First-principles data

With r2SCAN, we obtain for the AsCa2NZn (100) surface in #11 (d_slab = 19.0 Å) a calculated smallest direct gap of 0.914 eV.
With PBEsol, we obtain for the ordered Ga0.2Al0.8N (100) surface in #82 (d_slab = 7.0 Å) a calculated smallest direct gap of 0.515 eV.
Calculations on the Br3CaIn (010) surface in #63 (d_slab = 13.8 Å) with HSE06 yield a calculated smallest direct gap of 3.949 eV.
Calculations on the Cd2I7Tl3 (010) surface in #55 (d_slab = 7.4 Å) with TASK yield a calculated smallest direct gap of 3.513 eV.
With SCAN, we obtain for an atomically thin sheet of MoSeTe3W in #31 (1 layer thick) a calculated smallest direct gap of 1.220 eV.
When CdI2 (P63mc) is measured, the smallest direct gap is 3.8 eV (at an unstated temperature, by optical reflectivity, on a single crystal). Calculations on an atomically thin sheet of 2H-cadmium iodide (3 ML) with r2SCAN+rVV10 yield a calculated smallest direct gap of 2.947 eV.
With HISS, we obtain for the CGe6Si (010) surface in #8 (d_slab = 9.4 Å) a calculated smallest direct gap of 0.746 eV.
Calculations on the CsFH2Na2 (010) surface in #71 (d_slab = 9.2 Å) with HSE06 yield a calculated smallest direct gap of 3.927 eV.
With r2SCAN+D3(BJ)-ATM, we obtain for AuCs3Ge4 in #59 a calculated smallest direct gap of 1.188 eV.
With MS-B86bl, we obtain for the AgBaInP2 (110) surface in #12 (d_slab = 8.1 Å) a calculated smallest direct gap of 1.073 eV.
With HISS, we obtain for Br6LiRb2Rh in #164 a calculated smallest direct gap of 3.799 eV.
Calculations on the (010) surface of Ga5AlP4As2 in Cm (17.5 Å film) with HSE06 yield a calculated smallest direct gap of 2.094 eV.
With optB86b-vdW, we obtain for the CdMg2O4Zn (100) surface in #121 (d_slab = 11.8 Å) a calculated smallest direct gap of 0.278 eV.
With PBEsol, we obtain for the Al3As3Ga3PSb2 (010) surface in #8 (d_slab = 12.3 Å) a calculated smallest direct gap of 1.044 eV.
Calculations on the gallium diiodide (100) surface in #5 (d_slab = 16.5 Å) with PBEsol yield a calculated smallest direct gap of 2.279 eV.
With HSE12, we obtain for the (100) surface of Hg4ZnS5 in I-4m2 (4.1 Å film) a calculated smallest direct gap of 2.529 eV.
Calculations on Ge2NbO6Y in #38 with r2SCAN+D3(BJ)-ATM yield a calculated smallest direct gap of 3.529 eV.
In the lab, bulk Hf3N4 (cubic Th3P4 type, I-43d) shows a band gap of 1.8 eV (nearly direct; spectroscopy combined with theory, soft X-ray spectroscopy). With PBEsol, we obtain for the hafnium(IV) nitride (11-20) surface in #166 (d_slab = 8.5 Å) a calculated smallest direct gap of 0.876 eV.
With N12-SX, we obtain for the IrSeSn (100) surface in #14 (d_slab = 11.8 Å) a calculated smallest direct gap of 0.807 eV.
Calculations on GeSi5 in P2/c with HSE06 yield a calculated smallest direct gap of 1.076 eV.
Calculations on the Hg2I4Rb2Sn (101) surface in #139 (d_slab = 18.8 Å) with HSE06 yield a calculated smallest direct gap of 0.962 eV.
Calculations on the (100) surface of Zn5S2SeTe2 in I-4m2 (4.0 Å film) with HISS yield a calculated smallest direct gap of 2.974 eV.
Experiment gives CdS0.8Te0.2 (alloy, wurtzite, P63mc) an optical gap of 2.0 eV (film, direct allowed transition, optical transmission). With HSE12, we obtain for the (100) surface of Cd5S4Te in I-4m2 (8.5 Å film) a calculated smallest direct gap of 2.126 eV.
With HSE06, we obtain for the Se4SnTl2Zn (100) surface in #121 (d_slab = 12.0 Å) a calculated smallest direct gap of 1.351 eV.
Calculations on the AsKLi2 (010) surface in #59 (d_slab = 9.9 Å) with HSE06 yield a calculated smallest direct gap of 1.466 eV.
With SOGGA, we obtain for the CsS2Sc (11-20) surface in #194 (d_slab = 5.7 Å) a calculated smallest direct gap of 1.488 eV.
With r2SCAN, we obtain for the Al3Ga2P3Sb2 (100) surface in #44 (d_slab = 8.1 Å) a calculated smallest direct gap of 1.404 eV.
With HSE12s, we obtain for S2SeZn3 in #36 a calculated smallest direct gap of 3.047 eV.
Calculations on Cd3S4Se2Zn3 in #5 with HSE06 yield a calculated smallest direct gap of 2.246 eV.
With r2SCAN, we obtain for the ordered Mg0.5Zn0.5Se (100) surface in #31 (d_slab = 6.1 Å) a calculated smallest direct gap of 2.881 eV.
Calculations on the Hg3STe2 (100) surface in #36 (d_slab = 20.0 Å) with HSE06 yield a calculated smallest direct gap of 0.767 eV.
Calculations on Cu2HfSe2Te in #12 with HSE06 yield a calculated smallest direct gap of 1.209 eV.